Measurements on PbCuAsS3 (Pmn21) find a = 7.636, b = 8.081, c = 8.747 Å (diffraction, on the paper's own axes). At the r2SCAN0 level, PbCuAsS3 (space group Pmn21) shows a lattice constant a of 7.590 Å, a lattice constant b of 8.166 Å and a lattice constant c of 8.984 Å.
Measurements on TiTe2 (P-3m1) find a = 3.757 Å (CdI2 type). According to DFT-r2SCAN, 1T-TiTe2 (space group P-3m1) has a lattice constant a of 3.819 Å and a lattice constant c of 7.022 Å.
Experimentally, KH (Fm-3m) has a = 5.708 Å (fcc). According to r2SCANh, B1 KH has a lattice constant a of 5.658 Å.
According to r2SCAN+D3, Li3NiCoMnO6 (space group C2) has a lattice constant a of 4.933 Å, a lattice constant b of 8.512 Å, a lattice constant c of 4.968 Å and a cell angle β of 109.44 degrees.